Calculated properties

formula & space group & system & theory & remark & result & observed \\
\hline
Ge (germanium) & - & - & DFT (r2SCAN) & without LO-TO splitting & highest zone-center phonon 296 cm-1 & highest zone-centre phonon = 300.6 cm⁻¹ (diamond, Raman) \\
Zn4SSeTe2 & #6 & - & MACE-MPA-0 (machine-learned potential) & - & formation energy -0.6 eV/atom & - \\
YAgMn$_3$O$_8$ & P3m1, No. 156 & - & PBE+U & - & formation energy -2.0 eV/atom & - \\
In$_3$GaAsSb$_3$ & Cm, No. 8 & -1.5% axial strain in the [100] direction & DFT (PBEsol) & - & energy relative to the unstrained cell 1.710 meV/atom; uniaxial stress, positive in tension -1.114 GPa & - \\
cubic perovskite cesium trichlorogermanate & - & - & MS2 & - & bulk modulus 24 GPa & - \\
InAlN2 & P-6m2 & - & PBE0@PBE & - & computed smallest direct gap 3.230 eV & Al0.5In0.5N (alloy, wurtzite, P63mc): optical gap = 2.56 eV (film, sputtered on sapphire, degenerate n-type 10^20-10^21 cm-3, Burstein-Moss shifted) \\
InB$_5$N$_6$ & P$\bar{6}$2m, No. 189 & at a pressure of 2 GPa & r2SCAN+D3(BJ) & - & lattice constant a 4.625 Å; lattice constant c 6.359 Å; density 3.564 g/cm³; mean distance to the nearest neighbour 1.510 Å; shortest distance from B to its first shell of neighbours 1.389 Å; longest distance from B to its first shell of neighbours 1.543 Å & - \\
La$_6$Mn$_6$Si$_{17}$ & I$\bar{4}$3m, No. 217 & - & DFT (PBE) & - & largest spin moment on one atom 2.900 μB & - \\
CsTlTiF$_6$ & P3m1, No. 156 & - & hybrid DFT (HSE06) & - & computed band gap 5.4 eV & - \\
InGaAsSb & P3m1, No. 156 & (0001)-plane biaxial strain: -2.4% & MACE-MPA-0 (machine-learned potential) & - & energy relative to the unstrained cell 10.21 meV/atom; mean in-plane stress, positive in tension -2.279 GPa & - \\
GaAlSb$_2$ & P$\bar{4}$m2, No. 115 & - & HSEsol & - & computed smallest direct gap 1.363 eV & - \\
EuO (europous oxide) & Fm$\bar{3}$m, No. 225 & +1% strain along the [111] axis, no transverse cell relaxation & DFT-LDA & - & magnetic moment 3.5 μB/atom & unstrained EuO (cubic, Fm-3m): saturation moment per atom = 3.5 μB \\
Bi$_2$Te$_2$Se & - & free-standing 2D crystal & HSE06@PBE & doubtful & electron affinity 4.2 eV & - \\
Sc$_2$InHf$_2$N$_5$ & R$\bar{3}$m, No. 166 & at a pressure of 6 GPa & DFT (PBE) & - & volume 13 Å³/atom & - \\
LaYS$_3$ (lanthanum yttrium sulfide) & P3m1, No. 156 & +3.6% strain along the [0001] axis, no transverse cell relaxation & DFT (PBE) & without LO-TO splitting & highest zone-center phonon 272 cm-1 & - \\
CuCl$_2$ (copper dichloride) & P$\bar{3}$m1, No. 164 & - & DFT-LDA & - & density of states within about 0.2 eV of the Fermi level 1.212 states/eV per atom; mean Fermi velocity 1.382 10⁵ m/s; spin polarisation near the Fermi level -85.63 %; largest spin moment on one atom 0.485 μB & CuCl2 (C2/m): ordered moment = 0.5 μB (for Cu, at 2 K, by neutron diffraction, on a powder) \\
Co2As & P4/nmm & - & DFT (r2SCAN) & - & magnetic moment 0.4 μB/atom & - \\
SiGe$_2$N$_4$ & I$\bar{4}$2d, No. 122 & (001)-plane biaxial strain: -1% & PET-OMat-S (machine-learned potential) & - & volume 11 Å³/atom & - \\
GeSi$_7$ & P$\bar{4}$3m, No. 215 & +1% axial strain in the [111] direction & DFT (PBE) & - & lattice constant a 5.511 Å; density 2.671 g/cm³; mean distance to the nearest neighbour 2.379 Å; shortest distance from Ge to its first shell of neighbours 2.412 Å; longest distance from Ge to its first shell of neighbours 2.423 Å; mean transverse strain -0.161 % & - \\
Ru$_2$Ge & P6$_3$/mmc, No. 194 & at a pressure of 4.5 GPa & DFT-LDA & - & magnetic moment 0.1 μB/atom & - \\
SnYSbTe4 & - & sheet, on the lattice of SnBiSbTe4 & revTPSS & - & hole mass (harmonic mean over directions) 0.233 m_e & - \\
SnSi$_9$ & I$\bar{4}$m2, No. 119 & +1% strain along the [001] axis, no transverse cell relaxation & PBE0 & - & computed smallest direct gap 1.548 eV & - \\
MnFePdNi & Cmmm, No. 65 & at a pressure of 1.5 GPa & MACE-MPA-0 (machine-learned potential) & doubtful: it relaxed to a cell whose proportions differ from the given one's by over 8% & volume 13 Å³/atom & - \\
γ-molybdenum monocarbide & P$\bar{6}$m2, No. 187 & - & DFT (r2SCAN) & - & volume 10 Å³/atom & - \\